Computed values

Formula & Symmetry & System & Functional & Remark & Maximum zone-center phonon frequency (no LO-TO splitting) [cm-1] & measured \\
\hline
rhombohedral RbCd2BO3Br2 & R32 & - & r²SCAN+D4 & without LO-TO splitting & 1243 & - \\
cubic Au7Sn & Fm-3m & - & MACE-MPA-0 (machine-learned potential) & without LO-TO splitting & 122 & - \\
rhombohedral Ca2Rh3Co & R-3m & - & PET-OMat-S (machine-learned potential) & without LO-TO splitting & 245 & - \\
orthorhombic InGaAl2Sb4 & Amm2 & - & PET-OMAD-S (machine-learned potential) & without LO-TO splitting & 314 & - \\
LiLaSe2 & R-3m & - & PBEsol & without LO-TO splitting & 247 & - \\
monoclinic Ba4Au2AsP & P2/m & - & PBEsol & without LO-TO splitting & 191 & - \\
hexagonal NbPtZn & P-6m2 & - & LDA & without LO-TO splitting & 255 & - \\
monoclinic K2HOCl & P2_1/m & - & MACE-MPA-0 (machine-learned potential) & without LO-TO splitting & 3645 & - \\
rhombohedral TaNbCuAl3 & R3m & - & r2SCAN & without LO-TO splitting & 548 & - \\
monoclinic CuPb2As3 & Cc & ε_biax = -1.5% in the (010) plane & r2SCAN & without LO-TO splitting & 241 & - \\
monoclinic barium bismuthate & C2/m & ε_biax = -1% in the (001) plane & r2SCAN & without LO-TO splitting & 526 & unstrained BaBiO3 (monoclinic distorted perovskite, C2/m): highest zone-centre phonon = 570 cm⁻¹ (Raman scattering) \\
orthorhombic MgPbSe2 & Pmn2_1 & - & PET-OMAD-S (machine-learned potential) & without LO-TO splitting & 289 & - \\
monoclinic NaAuBaSe2 & P2/c & with the lattice vectors of NaAuPbSe2 & r2SCAN & without LO-TO splitting & 245 & - \\
MoMn2Pt & P4/mmm & on the lattice of CrMn2Pt & PBEsol & without LO-TO splitting & 274 & - \\
orthorhombic Rh2Sn3Pb & Fmm2 & - & r2SCAN & without LO-TO splitting & 212 & - \\
Zn3Al & C2/m & +2% biaxial strain in the (010) plane, other dimensions held & r2SCAN & without LO-TO splitting & 261 & - \\